Simulation summary

r2SCAN+U gives BaFeF4 (Cmc2_1) a formation enthalpy of -3.38 eV/atom.
PET-OMATPES (a learned potential that was trained on r2SCAN), at its own relaxed structure and not DFT's gives Re2Al (I4/mmm) an atomic volume of 14.2 Å3/atom.
revPBE predicts that fcc Ca has an atomic volume of 43.9 Å3/atom. Experiment gives it a volume of 43.34 Å³/atom (diffraction).
rev-vdW-DF2 predicts that CdCl2-type MnCl2 has a calculated direct band gap of 2.01 eV.
revPBE+D3 gives BaSn5 (P6/mmm) a lattice parameter a of 5.340 Å and a unit-cell parameter c of 6.995 Å. In the lab, BaSn5 (P6/mmm) shows a = 5.368, c = 7.097 Å (hexagonal, AlB2-derived variant, 300 K, powder x-ray diffraction with Si internal standard).
revTPSS gives Sc5Pb3 (P6_3/mcm) an atomic volume of 23.9 Å3/atom. When it is measured, the volume is 23.90 Å³/atom (diffraction).
vdW-DF-cx predicts that LuCd4O(BO3)3 (Cm) has a lattice parameter a of 7.915 Å, a b lattice parameter of 15.706 Å, a unit-cell parameter c of 3.433 Å and a β angle of 99.37 deg.
LDA predicts that skutterudite EuRu4Sb12 has a magnetization M of 0.38 Bohr magnetons per atom. Experimentally, EuRu4Sb12 (Im-3) has a saturation moment per atom of 0.429 μB (filled skutterudite, single crystal, printed per Eu).
r2SCAN predicts that BaSm2Ti4O12 (Pm) (cell and ions relaxed in r2SCAN+rVV10) has an electronic dielectric constant of 5.53.
optB88-vdW gives Bi2I4O13 (P2_12_12_1) a calculated bandgap energy of 2.87 eV.
RPBE predicts that InPS4 (I-4) has a lattice parameter a of 6.080 Å and a unit-cell parameter c of 9.287 Å. In experiments on it, a = 5.623, c = 9.058 Å (diffraction).
BLYP gives tetragonal U3Si a formation enthalpy of -0.18 eV/atom. As measured, it has a formation enthalpy of -100 kJ/mol (fluorine bomb calorimetry).
r2SCAN+D3 predicts that Pd2MnSn (Fm-3m) has a spin moment at the Mn site of 4.18 Bohr magnetons. When it is measured, the ordered moment is 4.2 μB (for Mn).
revPBE+D3 predicts that Y2C electride has a lattice parameter a of 3.570 Å and a unit-cell parameter c of 18.020 Å. Experiment gives Y2C (R-3m) a = 3.616, c = 17.965 Å.
PBEsol with ACBN0's U's predicts that K3B6O10Cl (R3m) (r²SCAN-relaxed geometry) has a calculated bandgap energy of 7.99 eV.
PBEsol gives α-Al2O3 (R-3c) a G (polycrystalline average) of 153 GPa, an orientation-averaged Young's modulus of 379 GPa, an isotropic Poisson's ratio of 0.239, an elastic constant C11 of 466 GPa, an elastic constant C12 of 156 GPa and an elastic constant C13 of 117 GPa. As measured, it has a shear modulus of 162 GPa (α (corundum), ceramic, 99.9% pure), a Young's modulus of 400 GPa (rhombohedral, ceramic, 293 K), a Poisson's ratio of 0.25 (ruby), a C11 of 496 GPa (α, single crystal), a C12 of 163 GPa (sapphire, single crystal) and a C13 of 110.9 GPa (single crystal, 300 K).
SCAN gives ThCr2Si2-type BaPd2As2 a formation enthalpy of -0.85 eV/atom.
revPBE gives pyrite-type SiP2 (Pa-3) a calculated bandgap energy of 0.00 eV. When SiP2 (Pnma) is measured, the optical gap is 2.06 eV (5.5 K, A-exciton photoluminescence).
OFR2 gives monoclinic CuF2 a lattice parameter a of 3.337 Å, a b lattice parameter of 4.502 Å, a unit-cell parameter c of 5.271 Å and a β angle of 120.47 deg. In experiments on it, a = 3.294, b = 4.568, c = 5.358 Å (4.2 K, neutron powder diffraction, on the paper's own axes).
PBE predicts that double perovskite Cs2NaFeCl6 (Fm-3m) has an atomic volume of 29.1 Å3/atom. In the lab, it shows a volume of 27.64 Å³/atom (300 K, diffraction).
vdW-DF3-opt2 gives HoPO4 (I41/amd) a bulk modulus K of 155 GPa. In experiments on it, the bulk modulus is 152 GPa (zircon, single crystal, 300 K, high-pressure single-crystal XRD).
rev-vdW-DF2 gives TiOCl (Pmmn) a spin moment at the Ti site of 0.00 Bohr magnetons.
revTPSS predicts that KV2O4(IO3)3 (Ima2) has an atomic volume of 15.1 Å3/atom. Experimentally, it has a volume of 15.30 Å³/atom (293 K, diffraction).
HSE06+D3 gives zinc blende CdTe (F-43m) a highest Γ-point phonon frequency including LO-TO splitting of 175 cm⁻¹ and a νLO(Γ) of 175 cm⁻¹. When CdTe (F-43m) is measured, the zone-centre LO phonon is 168 cm⁻¹ (zincblende, 300 K, FIR reflectivity and Raman).